First-principles data

RbAlS$_2$ (No. 84)
functional: PET-OMat-S+D3(BJ) (machine-learned potential)
E$_f$: -1.33 eV/atom

SrTaNO2 (Ima2), -3% biaxial strain in the (001) plane
functional: GW (G0W0@PBEsol)
calculated lowest direct band-gap energy E$_{dir}$: 1.853 eV
expt.: unstrained SrTaNO2 (tetragonal perovskite, I4/mcm): band gap = 2.1 eV (powder, diffuse reflectance)